Computed values

Q: What does DFT (PBEsol) give for VWC₂ in P-6m2, No. 187?
A: The cell parameter a is 3.528 Å, the unit-cell parameter c is 4.160 Å, the ρ_calc is 9.585 g/cm³, the mean nearest-neighbour distance is 2.037 Å, the minimum first-shell coordination distance d_min of V is 2.037 Å and the longest center-to-vertex distance in the V coordination polyhedron is 2.080 Å.

Q: What does r²SCAN+rVV10 give for Sc2Ge2Te5 in P-3m1 (-0.5% biaxial strain in the (11-20) plane)?
A: The cell parameter a is 4.158 Å, the unit-cell parameter c is 17.00 Å, the ρ_calc is 5.676 g/cm³, the mean nearest-neighbour distance is 2.900 Å, the minimum first-shell coordination distance d_min of Sc is 2.834 Å and the longest center-to-vertex distance in the Sc coordination polyhedron is 3.075 Å.

Q: What does DFT (PBE) give for Mg₂ZnO₃ in P-3m1, No. 164 (+3% uniaxial strain along [0001])?
A: The cell parameter a is 3.012 Å, the unit-cell parameter c is 7.617 Å, the ρ_calc is 4.495 g/cm³, the mean nearest-neighbour distance is 2.141 Å, the minimum first-shell coordination distance d_min of Mg is 2.129 Å and the longest center-to-vertex distance in the Mg coordination polyhedron is 2.146 Å.

Q: What does DFT (PBEsol) give for BiTe in R-3m (+1.5% biaxial strain in the (0001) plane)?
A: The cell parameter a is 4.852 Å, the unit-cell parameter c is 9.401 Å, the ρ_calc is 8.749 g/cm³, the mean nearest-neighbour distance is 3.210 Å, the minimum first-shell coordination distance d_min of Te is 3.210 Å and the longest center-to-vertex distance in the Te coordination polyhedron is 3.210 Å.
Measurements on unstrained BiTe (tsumoite, P-3m1) find a density of 8.16 g/cm³ (measured specific gravity).

Q: What does DFT (PBE) give for hcp Ru in P63/mmc?
A: The cell parameter a is 2.721 Å, the unit-cell parameter c is 4.298 Å, the ρ_calc is 12.18 g/cm³ and the mean nearest-neighbour distance is 2.662 Å.
Experimentally, it has a = 2.706, c = 4.282 Å (polycrystal, X-ray diffraction) and a density of 12.37 g/cm³ (hcp).

Q: What does DFT-LDA give for CrNiAs in P-62m, No. 189 (-0.75% uniaxial strain along [11-20])?
A: The cell parameter a is 5.865 Å, the unit-cell parameter c is 3.614 Å, the ρ_calc is 8.633 g/cm³, the mean nearest-neighbour distance is 2.306 Å, the minimum first-shell coordination distance d_min of Cr is 2.421 Å and the longest center-to-vertex distance in the Cr coordination polyhedron is 3.065 Å.
Experimentally, unstrained CrNiAs (P-62m) has a = 6.113, c = 3.659 Å (298 K, powder X-ray diffraction).

Task: estimate the DFT (PBE) result for ordered SnS₀.₂₅Se₀.₃₇₅Te₀.₃₇₅ in Pmm2, No. 25 (-1% biaxial strain in the (010) plane).
Answer: cell parameter a 4.303 Å, b lattice parameter 8.746 Å, unit-cell parameter c 12.45 Å, ρ_calc 5.790 g/cm³, mean nearest-neighbour distance 2.890 Å and minimum first-shell coordination distance d_min of Te 3.024 Å

Task: estimate the DFT (PBE) result for R8 silicon (+0.5% uniaxial strain along [0001]).
Answer: cell parameter a 9.451 Å, unit-cell parameter c 5.692 Å, ρ_calc 2.542 g/cm³, mean nearest-neighbour distance 2.369 Å, minimum first-shell coordination distance d_min of Si 2.364 Å and longest center-to-vertex distance in the Si coordination polyhedron 2.427 Å
When unstrained Si (Fd-3m) is measured, the density is 2.33 g/cm³ (bulk).

Task: estimate the DFT (PBE) result for Y3LuO6 in R3 (+3.6% biaxial strain in the (0001) plane).
Answer: cell parameter a 5.968 Å, unit-cell parameter c 14.61 Å, ρ_calc 5.943 g/cm³, mean nearest-neighbour distance 2.274 Å, minimum first-shell coordination distance d_min of Y 2.287 Å and longest center-to-vertex distance in the Y coordination polyhedron 2.389 Å

Q: What does r2SCAN meta-GGA give for Cd₄As₂Se in P-6m2, No. 187?
A: The cell parameter a is 4.568 Å, the unit-cell parameter c is 11.45 Å, the ρ_calc is 5.444 g/cm³ and the mean nearest-neighbour distance is 2.585 Å.

Task: estimate the DFT (PBEsol) result for MnCo in P4/mmm, No. 123 (-1% biaxial strain in the (110) plane).
Answer: cell parameter a 2.413 Å, unit-cell parameter c 3.434 Å, ρ_calc 9.460 g/cm³, mean nearest-neighbour distance 2.408 Å, minimum first-shell coordination distance d_min of Co 2.408 Å and longest center-to-vertex distance in the Co coordination polyhedron 2.433 Å

Q: What does r2SCAN meta-GGA give for ordered MgGe₀.₅Si₀.₅O₃ in Cc, No. 9?
A: The cell parameter a is 10.29 Å, the b lattice parameter is 8.823 Å, the unit-cell parameter c is 5.388 Å, the ρ_calc is 3.612 g/cm³, the mean nearest-neighbour distance is 1.740 Å and the cell angle beta (conventional cell) is 112.7 degrees.

Task: estimate the r2SCAN meta-GGA result for Ti8CN3 in C222 (+2.4% biaxial strain in the (001) plane).
Answer: cell parameter a 6.025 Å, b lattice parameter 9.103 Å, unit-cell parameter c 5.778 Å, ρ_calc 4.580 g/cm³, mean nearest-neighbour distance 2.089 Å and minimum first-shell coordination distance d_min of C 2.101 Å

Q: What does DFT (PBEsol) give for NbFeCo₃Cu₃ in P-4m2, No. 115 (-2.4% uniaxial strain along [001])?
A: The cell parameter a is 3.611 Å, the unit-cell parameter c is 7.031 Å, the ρ_calc is 9.347 g/cm³, the mean nearest-neighbour distance is 2.488 Å, the minimum first-shell coordination distance d_min of Nb is 2.554 Å and the longest center-to-vertex distance in the Nb coordination polyhedron is 2.581 Å.

Task: estimate the DFT (PBE) result for Nb4AlTe8 in F-43m.
Answer: cell parameter a 11.24 Å, ρ_calc 6.638 g/cm³ and mean nearest-neighbour distance 2.700 Å

Q: What does PBE+U give for Sc₂MnO₄ in P4/ncc, No. 130?
A: The cell parameter a is 7.590 Å and the unit-cell parameter c is 5.705 Å.

Task: estimate the DFT (PBEsol) result for TaVO₅ in I4mm, No. 107 (at 6 GPa).
Answer: cell parameter a 5.068 Å, unit-cell parameter c 8.891 Å, ρ_calc 4.536 g/cm³, mean nearest-neighbour distance 1.775 Å, minimum first-shell coordination distance d_min of Ta 1.850 Å and longest center-to-vertex distance in the Ta coordination polyhedron 1.907 Å

Q: What does DFT (PBE) give for MgZnO2 in P-4m2 (-1% biaxial strain in the (001) plane)?
A: The cell parameter a is 3.251 Å, the unit-cell parameter c is 4.618 Å, the ρ_calc is 4.139 g/cm³, the mean nearest-neighbour distance is 1.987 Å, the minimum first-shell coordination distance d_min of O is 1.980 Å and the longest center-to-vertex distance in the O coordination polyhedron is 2.008 Å.

Task: estimate the DFT (PBEsol) result for Ti2WNiSi4 in Pm (-2% biaxial strain in the (100) plane).
Answer: cell parameter a 5.084 Å, b lattice parameter 3.581 Å, unit-cell parameter c 5.964 Å, ρ_calc 6.931 g/cm³, mean nearest-neighbour distance 2.402 Å and minimum first-shell coordination distance d_min of Ni 2.301 Å

Task: estimate the DFT (PBE) result for Ti₇NiSi₈ in Cm, No. 8 (at 4 GPa).
Answer: cell parameter a 9.856 Å, b lattice parameter 7.181 Å, unit-cell parameter c 6.477 Å, ρ_calc 4.481 g/cm³, mean nearest-neighbour distance 2.448 Å and minimum first-shell coordination distance d_min of Si 2.369 Å

Task: estimate the DFT (PBEsol) result for La₂Au₄CdGe in R-3m, No. 166 (+0.8% biaxial strain in the (10-10) plane).
Answer: cell parameter a 4.756 Å, unit-cell parameter c 27.02 Å, ρ_calc 11.66 g/cm³, mean nearest-neighbour distance 2.909 Å, minimum first-shell coordination distance d_min of Au 2.851 Å and longest center-to-vertex distance in the Au coordination polyhedron 3.615 Å

Task: estimate the DFT (PBE) result for Ba2TiRuO6 in P4/mmm (at 2 GPa).
Answer: cell parameter a 4.003 Å, unit-cell parameter c 8.083 Å, ρ_calc 6.660 g/cm³, mean nearest-neighbour distance 2.164 Å, minimum first-shell coordination distance d_min of Ba 2.831 Å and longest center-to-vertex distance in the Ba coordination polyhedron 2.855 Å

Q: What does PBE+U give for CoHfF6 in Cmme?
A: The cell parameter a is 7.552 Å, the b lattice parameter is 10.15 Å and the unit-cell parameter c is 4.935 Å.

Task: estimate the DFT (PBE) result for ScGaN2 in P3m1 (+2% biaxial strain in the (11-20) plane).
Answer: cell parameter a 3.429 Å, unit-cell parameter c 5.419 Å, ρ_calc 4.373 g/cm³, mean nearest-neighbour distance 2.020 Å, minimum first-shell coordination distance d_min of Sc 2.067 Å and longest center-to-vertex distance in the Sc coordination polyhedron 2.175 Å

Q: What does DFT (PBEsol) give for K₅AgSe₃ in P-62m, No. 189 (-0.75% biaxial strain in the (0001) plane)?
A: The cell parameter a is 8.743 Å, the unit-cell parameter c is 4.780 Å, the ρ_calc is 2.836 g/cm³, the mean nearest-neighbour distance is 2.946 Å, the minimum first-shell coordination distance d_min of Ag is 2.577 Å and the longest center-to-vertex distance in the Ag coordination polyhedron is 2.577 Å.

Task: estimate the r2SCAN meta-GGA result for Hf₆CN₅ in C2/m, No. 12 (-0.8% uniaxial strain along [100]).
Answer: cell parameter a 13.88 Å, b lattice parameter 3.209 Å, unit-cell parameter c 6.409 Å, ρ_calc 13.77 g/cm³, mean nearest-neighbour distance 2.234 Å and minimum first-shell coordination distance d_min of Hf 2.215 Å

Q: What does DFT (PBEsol) give for D022 NbAl3 in I4/mmm?
A: The cell parameter a is 3.826 Å, the unit-cell parameter c is 8.572 Å, the ρ_calc is 4.602 g/cm³, the mean nearest-neighbour distance is 2.705 Å, the minimum first-shell coordination distance d_min of Al is 2.705 Å and the longest center-to-vertex distance in the Al coordination polyhedron is 2.873 Å.
In the lab, it shows a = 3.841, c = 8.609 Å (D0_22). In the lab, NbAl3 (DO22, I4/mmm) shows a density of 4.5 g/cm³ (approximate).

Task: estimate the DFT (PBEsol) result for CaMg₂Bi₂ in P-3m1, No. 164.
Answer: cell parameter a 4.735 Å, unit-cell parameter c 7.592 Å, ρ_calc 5.707 g/cm³, mean nearest-neighbour distance 2.988 Å, minimum first-shell coordination distance d_min of Mg 2.916 Å and longest center-to-vertex distance in the Mg coordination polyhedron 2.973 Å
Experimentally, it has a = 4.733, c = 7.678 Å (CaAl2Si2 type, trigonal, 300 K, neutron powder diffraction) and a density of 5.8 g/cm³ (Al2CaSi2 type, direct density measurement).

Q: What does DFT (PBE) give for BeFeNi₂ in P4/mmm, No. 123 (+1.5% biaxial strain in the (001) plane)?
A: The cell parameter a is 2.565 Å, the unit-cell parameter c is 6.208 Å, the ρ_calc is 7.410 g/cm³, the mean nearest-neighbour distance is 2.327 Å, the minimum first-shell coordination distance d_min of Fe is 2.522 Å and the longest center-to-vertex distance in the Fe coordination polyhedron is 2.565 Å.

Q: What does DFT (PBEsol) give for CoCu₃Al₃ in R3m, No. 160 (-1.2% biaxial strain in the (0001) plane)?
A: The cell parameter a is 2.661 Å, the unit-cell parameter c is 42.46 Å, the ρ_calc is 6.324 g/cm³, the mean nearest-neighbour distance is 2.506 Å, the minimum first-shell coordination distance d_min of Cu is 2.540 Å and the longest center-to-vertex distance in the Cu coordination polyhedron is 2.661 Å.

Q: What does DFT (PBEsol) give for NbRuCoAl in P4mm, No. 99 (-1.6% biaxial strain in the (001) plane)?
A: The cell parameter a is 3.011 Å, the unit-cell parameter c is 5.902 Å, the ρ_calc is 8.686 g/cm³, the mean nearest-neighbour distance is 2.563 Å, the minimum first-shell coordination distance d_min of Co is 2.543 Å and the strain component in the direction normal to (001) is 1.596 %.

Q: What does PBE+D3(BJ) give for MgSnO2 in P4mm (at 1 GPa)?
A: The cell parameter a is 3.856 Å, the unit-cell parameter c is 4.421 Å, the ρ_calc is 4.422 g/cm³, the mean nearest-neighbour distance is 2.054 Å, the minimum first-shell coordination distance d_min of Sn is 2.212 Å and the longest center-to-vertex distance in the Sn coordination polyhedron is 2.212 Å.